First-principles data

r2SCAN+U with the gap of HSE06, with independent particles gives Sr2CoWO6 (C2/m) a film extinction coefficient at 248 nm of 0.48 and an index of refraction of the film at 248 nm of 2.77.
HSE06 predicts that Lu2Te3 (Fddd) has a calculated Eg of 1.23 eV.
a photodiode's simulation (drift-diffusion, with HSE06's gap and AMSET on r2SCAN's bands) gives K4Hf5O12 (P-3m1) a bandwidth (BW) as a photodiode of 0.78 GHz, a bandwidth-efficiency product (BEP) of 0.01 GHz, a saturation photocurrent per unit area of 295.5 A/cm² and a QE at 248 nm of 2 %.
r2SCAN+DMFT at 600 K with a fixed double counting, paramagnetic, with an assumed rate for phonons predicts that L10 MnGa has a DMFT resistivity at 600 K of 179 uOhm cm and a DFT+DMFT thermopower S(600 K) of 0.6 μV/K.
PBEsol, with HSE06's band energies gives Al2S3 (R-3c) a weighted hole mobility μ(m*_DOS/me)^(3/2) of 180 cm² V⁻¹ s⁻¹ and a μh ⊥ c (tetragonal, trigonal or hexagonal) of 46 cm² V⁻¹ s⁻¹.
r2SCAN gives SrSn3S4 (R3m) a crystallographic density Dx of 4.33 g cm⁻³, an energy relative to competing phases of 35 meV/atom and an E_coh per atom of 3.88 eV per atom.
r2SCAN gives the (010) surface of ScHf5Si4 (Amm2) a specific surface energy of 2.24 J/m^2.
r2SCAN predicts that Fe5Al4 (I4/mmm) has a shear modulus of 62 GPa and a Young modulus of 161 GPa.
r2SCAN predicts that Cu8SiS6 (Pmn21) has a crystallographic density Dx of 5.24 g cm⁻³, an energy relative to competing phases of 48 meV/atom and an E_coh per atom of 3.90 eV per atom. Experiment gives it a density of 5.2 g/cm³ (theoretical density from X-ray cell).
Boltzmann equation in PET-MAD, on a structure that the potential relaxed and DFT didn't gives kesterite Ag2ZnSnS4 (temperature: 300, grain: 20) a ratio of coherences' conductivity κC to total lattice thermal conductivity at 300 K (Boltzmann equation, machine-learned force field) of 16.33 %, a four-phonon scattering rate normalized to the total rate for heat-carrying phonons at 300 K (BTE with MLP force constants) of 32.0 %, a thermal-conductivity-weighted median phonon mean free path at 300 K from the BTE with a machine-learning interatomic potential of 8.1 nm, an aa component of the lattice thermal conductivity tensor at 300 K (phonon Boltzmann equation, ML interatomic potential) of 0.73 W m-1 K-1, a phononic thermal conductivity κph parallel to the crystallographic b axis at 300 K from the BTE with a machine learning potential (MLP) of 0.73 W m-1 K-1 and a lattice contribution to the c-axis thermal conductivity at 300 K from Boltzmann transport theory with a machine learning potential (MLP) of 0.65 W m-1 K-1.
r2SCAN predicts that TaRh6In5 (P-3m1) has a heat of formation of -0.51 eV per atom.
r2SCAN predicts that Ti2V2C3 (R-3m) has a width of the photon-energy range with indefinite permittivity of 0.00 eV, a metric chroma (C*) of 5, a L* colour parameter of 77, an a* of 1, a b* color value (+ yellow, − blue) of 4 and a plasma energy (minimum over polarisation directions) of 3.18 eV.
r2SCAN predicts that ZrTaSb (Pnma) has an average volume per atom of 20.8 A^3/atom.
phonons alone in PBEsol, with the spins held in order, at 300 K gives Co7Ni2 (P-31m) a phonon-limited electron mean free path at 300 K of 68.2 nm and an electron-phonon resistivity ρe-ph at T = 300 K of 2.14 uOhm cm.
r2SCAN+rVV10 gives CoSb3 (Im-3) a heat of formation of -0.15 eV per atom. In the lab, CoSb3 (Im-3) shows a formation enthalpy of -66 kJ/mol (298 K, thermochemical tables).
r2SCAN gives Ca2PtAg (P2_1/m) an incompressibility of 53 GPa.
r2SCAN gives Ca2Al2O5 (Ima2) an energy released on reaction with ice of 0.49 eV per molecule and a mass of H₂O taken up from ice in the first step relative to the material's initial mass of 14.0 %.
Boltzmann equation in the hybrid HSE06, with Sm's mass set to 30 predicts that Sm2Sn2O7 (Fd-3m) (temperature: 300, grain: 20, mass of: Sm, mass: 30.0) has an average lattice thermal conductivity at 300 K for a grain size of 20 nm (BTE, HSE06, atomic mass of one element changed) of 2.47 W m-1 K-1.
r2SCAN predicts that Li11TiBi5 (Cm) has an incompressibility of 29 GPa.
time-dependent r2SCAN gives Pd5SnP (P4/mmm) a main EELS peak energy (TDDFT) of 24.9 eV.
r2SCAN+DMFT at 600 K with a fixed double counting gives Fe2CoAl2B2 (Cmmm) a relative resistivity variation (assumed scattering rate 1/τ → 0.1/τ) of 32 % and a κel (DMFT, PM phase, T = 600 K) of 11.6 W m-1 K-1.